Calculated properties

Crystal	Space group	Case	experiment	Functional	Remark	Result
ordered Mg0.5Zn2.5SnTe4	P3m1, trigonal	-	-	GGA-PBEsol	doubtful: it includes the strain energy of another functional's geometry	ΔE_f -0.3 eV/atom
MoCo	R-3m, rhombohedral	+0.75% (0001) biaxial strain	-	PET-OMat-S (machine-learned potential)	-	strain energy 1.879 meV/atom; mean in-plane normal stress in the tension-positive convention 2.969 GPa
vacancy-ordered double perovskite Cs2TeI6	-	-	-	GGA-PBEsol	-	minimum optical phonon frequency ω_min at the Γ point (imaginary modes negative) 12.66 cm⁻¹; mean electronic dielectric constant ε_∞ 5.944; long-wavelength index of refraction (isotropic average) 2.438; refractive index difference n_e − n_o 0.000
CuSnO2	-	sheet, uniaxial strain ε_xx = -1%, x ∥ shortest lattice vector	-	GGA-PBEsol	-	calculated band-gap energy 0.0 eV
orthorhombic InS	Pnnm, orthorhombic	-	band gap 1.9 eV (orthorhombic)	GW (G₀W₀@PBEsol)	-	calculated band-gap energy 1.5 eV
ordered CuIn0.5Ga0.5O2	P-3m1, trigonal	+3.38% [1-100]/[0001] shear strain	-	GGA-PBEsol	-	strain energy 0.986 meV/atom; shearing stress 0.760 GPa
Ga4Al2P3Sb3	P-4m2, tetragonal	-	-	SevenNet-0 (machine-learned potential)	-	Voigt–Reuss–Hill shear modulus 20.83 GPa; Hill-averaged Young's modulus 55.73 GPa; single-crystal elastic constant C11 86.64 GPa; single-crystal elastic constant C12 35.33 GPa; single-crystal elastic constant C13 46.45 GPa; single-crystal elastic constant C33 87.01 GPa
InGa3Al2N6	P-4m2, tetragonal	-	-	GGA-PBE	-	static k value 11
Cd3S2Se	P3m1	-1% biaxial strain in the (0001) plane	-	Stillinger-Weber (force field)	without LO-TO splitting	top zone-centre optical mode 376 cm⁻¹
Ba2TiSnO6	Fm-3m	-	-	GGA-PBE	doubtful: it includes the strain energy of another functional's geometry	ΔE_f -2.7 eV/atom
FeCoAl2	Fm-3m, cubic	-	-	MACE-MPA-0 (machine-learned potential)	-	bulk modulus B 179 GPa
In2GaPAs2	Immm	at 2 GPa	-	r²SCAN	-	calculated band-gap energy 0.0 eV
GaAl2N3	C222, orthorhombic	at 7.5 GPa	-	r²SCAN	-	directionally averaged hole effective mass (harmonic mean) 0.652 m_0
ordered Cs0.5Rb0.5Ga3	Cm, monoclinic	-	-	GGA-PBEsol	-	calculated minimum direct energy gap 0.454 eV
La2CoAlO6	P4/mmm, tetragonal	-	-	CHGNet 0.3.0 (machine-learned potential)	without LO-TO splitting	top zone-centre optical mode 582 cm⁻¹
NbPtS4	P2/m	at 1 GPa	-	DFT-LDA	-	atomic volume 18 Å³/atom
ordered In0.6Al0.4As0.6P0.4	R3m, rhombohedral	-	-	PET-OMat-S (machine-learned potential)	-	ΔE_f -0.3 eV/atom
In3PAs2	I-4m2, tetragonal	+1.5% (001) biaxial strain	-	GFN1-xTB (tight binding)	without LO-TO splitting	top zone-centre optical mode 323 cm⁻¹
romarchite (SnO)	-	P4/nmm starting geometry	volume 17.46 Å³/atom (diffraction)	vdW-DF	-	atomic volume 21 Å³/atom
AlB2As3	P-6m2, hexagonal	at 4 GPa	-	r²SCAN	-	near-Fermi-level density of states (DOS, window half-width ≈ 0.4 eV) 0.245 states/eV per atom
ordered Hf0.5Ti0.5Si2	F222, orthorhombic	at 2.5 GPa	-	GGA-PBE	-	atomic volume 15 Å³/atom
CoNi2Sn6	I4/mmm	-0.8% biaxial strain in the (001) plane	-	GGA-PBEsol	-	(001) out-of-plane strain 0.693 %
CrFe4B2Si	I4/mcm	at 10 GPa	-	GGA-PBEsol	-	unit-cell parameter a 5.467 Å; c 9.804 Å; mass per unit volume 7.370 g cm⁻³; average nearest-neighbor distance 2.073 Å; minimum first-shell coordination distance d_min of Fe 2.075 Å; distance from Fe to its farthest first-shell neighbor 2.115 Å
ordered AlAs0.25P0.75	P-43m, cubic	-0.75% (111) biaxial strain	-	MACE-MPA-0 (machine-learned potential)	without LO-TO splitting	top zone-centre optical mode 410 cm⁻¹